First-principles data

Q: What does PBEsol give for Sc2Hf2BiSb (space group I4mm)?
A: The volume is 22.6 Å³/atom.

Q: What does HSE06 give for SrSbAsO6 (space group P312)?
A: The theoretical lowest direct bandgap is 5.201 eV.

Task: estimate the SevenNet-0 (machine-learned potential) result for CaGeF6 (space group Fm-3m).
Answer: arithmetic mean of the Voigt and Reuss shear moduli 23.13 GPa, isotropic Young's modulus in the Voigt–Reuss–Hill (VRH) scheme 61.00 GPa, total energy with respect to the R-3 structure 6.16 meV atom⁻¹ and Poisson's ratio (Hill) 0.318

Task: estimate the PBEsol result for powellite (MoCaO4).
Answer: arithmetic mean of the Voigt and Reuss shear moduli 36.46 GPa, isotropic Young's modulus in the Voigt–Reuss–Hill (VRH) scheme 95.29 GPa, C11 144.4 GPa, C12 65.37 GPa, C13 49.22 GPa and C33 126.8 GPa
As measured, MoCaO4 (I41/a) has a shear modulus of 39.84 GPa (293 K, Hill average from single-crystal elastic constants), a Young's modulus of 103 GPa, a C11 of 145 GPa (tetragonal, single crystal, 298 K), a C12 of 66 GPa (tetragonal 4/m, single crystal), a C13 of 46.6 GPa (tetragonal, single crystal, 298 K) and a C33 of 126 GPa (single crystal, 293 K).

Task: estimate the r²SCAN+D3(BJ)-ATM result for Au2BaSiO3Se (space group P1).
Answer: harmonic mean of the directional hole effective masses 0.651 m_e

Q: What does PBEsol give for Ir2ZnTi (space group P4/mmm)?
A: The bulk modulus is 251 GPa.

Task: estimate the DD-RSH-CAM result for K4H2SeSI2 (space group Pm).
Answer: theoretical electronic band gap 6.00 eV

Q: What does AM05 give for famatinite Cu3SbS4 (space group I-42m)?
A: The volume is 19.4 Å³/atom.
When it is measured, the volume is 19.49 Å³/atom (diffraction).

Task: estimate the PET-MAD-S 1.6 (machine-learned potential) result for In2Au2MgSr (space group P-3m1) (remark: without LO-TO splitting).
Answer: highest-frequency Γ mode without LO–TO splitting 194 cm^-1

Task: estimate the SCAN+rVV10 result for NaKRbSb (space group F-43m).
Answer: average electron effective mass 0.14 m_e

Task: estimate the PBEsol result for K6OTe2 (space group P-3m1).
Answer: bulk modulus 18 GPa

Task: estimate the SevenNet-l3i5 (machine-learned potential) result for ZrNiCuSi2 (space group I-4m2) (-2.4% uniaxial strain along [100]).
Answer: volume 14.1 Å³/atom

Task: estimate the HSE06 result for Lu2Ti2O7 (space group C2/m) (-1.5% uniaxial strain along [001]).
Answer: a-axis lattice constant 6.632 Å, b lattice parameter 9.312 Å, c-axis lattice parameter 5.138 Å, crystallographic density Dx 5.948 g/cm^3, avg. NN distance rNN 1.886 Å and shortest bond length from Lu to its first coordination sphere 2.174 Å
In the lab, unstrained Lu2Ti2O7 (Fd-3m) shows a density of 7290 kg/m³.

Task: estimate the PET-OMAD-S (machine-learned potential) result for Ag2RhMg3 (space group P4/mmm) (remark: without LO-TO splitting).
Answer: highest-frequency Γ mode without LO–TO splitting 306 cm^-1

Q: What does PET-MAD-S 1.6 (machine-learned potential) give for RuPd5Ta2Si4 (space group I4/mmm)?
A: The arithmetic mean of the Voigt and Reuss shear moduli is 30.22 GPa, the isotropic Young's modulus in the Voigt–Reuss–Hill (VRH) scheme is 86.18 GPa, the highest zone-center phonon frequency of the computed cell is 314.9 cm^-1, the Poisson's ratio (Hill) is 0.426, the isotropic aggregate VP is 4.677 km s⁻¹ and the shear sound speed (polycrystalline) is 1.679 km s⁻¹.

Task: estimate the PBEsol result for ZrGe5N8 (space group R-3m) (remark: doubtful: two programs disagree under PBEsol).
Answer: formation enthalpy -0.23 eV/atom

Task: estimate the PBEsol result for ReLi2Br4Cl2 (space group P-1) (remark: not the ground state).
Answer: largest on-site spin moment 2.520 μB

Task: estimate the r2SCAN result for LiGeP (space group R3m).
Answer: harmonic mean of the directional hole effective masses 0.458 m_e

Task: estimate the HSE06 result for Zn3Cd2Se3Te2 (space group R3m).
Answer: volume 27.8 Å³/atom

Q: What does TM give for Pt2CuLi (space group Pmmm)?
A: The formation enthalpy is -0.22 eV/atom.

Q: What does HSE06 give for ScPS2 (space group C2/c) (remark: doubtful: it includes the strain energy of another functional's geometry)?
A: The formation enthalpy is -0.91 eV/atom.

Task: estimate the r2SCAN result for NiAs-type MgTe (applied [1-100]–[11-20] shear of +4.5%).
Answer: avg. NN distance rNN 2.940 Å, shortest bond length from Mg to its first coordination sphere 2.940 Å and maximum first-shell Mg–neighbour separation r_max 3.011 Å

Task: estimate the PBEsol+SOC result for CuDyP2 (space group I-4m2).
Answer: density of states within about 0.2 eV of the Fermi energy 1.561 states/eV per atom, largest on-site spin moment 4.503 μB and maximum absolute site-resolved orbital moment m_orb 2.901 μB

Task: estimate the r2SCAN result for CdCu4Sc (space group F-43m) (lattice parameters set to ScCu4In values).
Answer: density of states within about 0.2 eV of the Fermi energy 0.477 states/eV per atom